Simulation summary

[GGA-PBEsol] Ag2VPO6 in C2/m, +2% biaxial strain in the (010) plane, other dimensions held: direction-averaged optical dielectric constant = 5.123, zero-frequency electronic refractive index (directional average) = 2.264
[GGA-PBEsol] NaBSiS4 in I-4: ΔE_f = -0.72 eV/atom
[HSE06+D3(BJ)] rhombohedral MgAl₂S₄ in R-3m (remark: without LO-TO splitting): highest-frequency Γ mode without LO–TO splitting = 614 cm⁻¹
[GGA-PBEsol] orthorhombic ordered Mg₀.₇₅Cd₀.₂₅O in Imm2: B_0 = 125 GPa
[r²SCAN-L] TiRuRhMg in F-43m: ΔE_f = -0.56 eV/atom
[r²SCAN] BaO in P63/mmc, at 2 GPa: volume strain ε_V = -3.020 %
[HSE] tetragonal ordered Ba₀.₅Sr₀.₅Mg in P4/mmm: ΔE_f = -0.05 eV/atom
[PBEsol+DMFT] monoclinic ZnNi₅V₄O₁₆ in C2/m: largest lasting magnetic moment of any d shell in the paramagnetic regime = 1.845 Bohr magnetons, largest instantaneous d-shell magnetic moment = 1.893 Bohr magnetons
[GGA-PBEsol] tetragonal GdCoSi in P4/nmm: ΔE_f = -0.79 eV/atom
[r²SCAN] ScAuAg in I4mm: V/N = 18.4 Å^3/atom
[r²SCAN] tetragonal ZnScSe₂ in P4/mmm: V/N = 20.3 Å^3/atom
[LDA] cubic PdSn₂ in Fm-3m, +3% uniaxial strain along [001]: D(E) averaged from about 0.2 eV below to about 0.2 eV above E_F = 0.377 states/eV per atom, avg. Fermi velocity v_F = 9.550 10⁵ m/s, axial stress under uniaxial loading (tensile positive) = 1.997 GPa
[r²SCAN] cubic RbLiO in F-43m: ΔE_f = -1.00 eV/atom
[r²SCAN] rhombohedral SrCu in R-3m, -1% uniaxial strain along [0001]: V/N = 30.9 Å^3/atom
[HSE] zinc-blende BP: calculated lowest direct band-gap energy E_dir = 4.360 eV; vs observed: BP (F-43m): smallest direct gap = 4.25 eV (film, photo- and electroreflectance)
[SCAN+rVV10] rhombohedral Zr₂PtNiGe₂ in R3m: ΔE_f = -1.10 eV/atom
[r²SCAN+SOC] orthorhombic TaNb₂W₂Mo in Cmmm: V/N = 16.7 Å^3/atom
[AFQMC] MgPbF6 in Fm-3m: E_coh = 4.008 eV/atom
[MEAM (force field)] B20 PdAl, +2.25% shear strain between [110] and [001] (remark: without LO-TO splitting): highest-frequency Γ mode without LO–TO splitting = 315 cm⁻¹
[r²SCAN] tetragonal V₂Sn in I4/mmm, +1% biaxial strain in the (100) plane: min. optical phonon freq. at Γ (imag. as negative) = 174.6 cm⁻¹
[HSE] tetragonal In₄Co in I4/mmm: min. optical phonon freq. at Γ (imag. as negative) = 20.96 cm⁻¹
[TPSS] tetragonal Ga₂Se₂Te in I4₁md, -4.5% biaxial strain in the (110) plane: energy relative to the unstrained structure = 15.73 meV atom⁻¹, avg. in-plane stress (+ = tension) = -1.942 GPa
[GGA-PBEsol] rhombohedral SrMgAuGa in R3m: in-plane ρ_0 × λ (⊥ c) = 13.46 10⁻¹⁶ Ω m², ρλ product along [001] = 30.75 10⁻¹⁶ Ω m², polycrystalline Poisson's ratio ν (Hill average) = 0.262, v_L (polycrystal) = 3.234 km s⁻¹, aggregate shear-wave velocity V_S = 1.837 km s⁻¹, Debye temperature Θ_D from the average sound velocity = 208.2 K
[HSEsol+SOC] cubic IrRhZnAl in F-43m, -2.4% biaxial strain in the (110) plane: calculated electronic band gap = 0.00 eV
[rev-vdW-DF2] monoclinic ZrW₂S₅Se in Cm, +2.25% biaxial strain in the (001) plane: V/N = 20.8 Å^3/atom
[N12] tetragonal Na₂CdSiSe₄ in I-42m: V/N = 23.5 Å^3/atom
[HSE] tetragonal Nb₂RuCu in P4/mmm: Debye temperature Θ_D from the average sound velocity = 346.4 K
[GGA-PBEsol] trigonal NiAuBi₂ in P-3m1, on the lattice of NiAuSn2 (remark: doubtful: differences from other cells or methods may come from unequal k-meshes, smearings or other settings; without LO-TO splitting): highest-frequency Γ mode without LO–TO splitting = 226 cm⁻¹
[WC] ZrTaTi2Ge2 in P4mm: D(E) averaged from about 0.2 eV below to about 0.2 eV above E_F = 0.721 states/eV per atom
[LDA] delafossite AgAlO₂ in R-3m, +2.4% biaxial strain in the (10-10) plane: min. optical phonon freq. at Γ (imag. as negative) = 106.7 cm⁻¹, direction-averaged optical dielectric constant = 6.034, zero-frequency electronic refractive index (directional average) = 2.456
[rSCAN] Ba2MgTeO6 in Fm-3m (remark: doubtful): direction-averaged hole mass m_h (harmonic mean) = 1.315 m0
[LAK] triclinic BaCu₂SiS₃Se in P1 (remark: doubtful: it includes the strain energy of another functional's geometry): ΔE_f = -1.07 eV/atom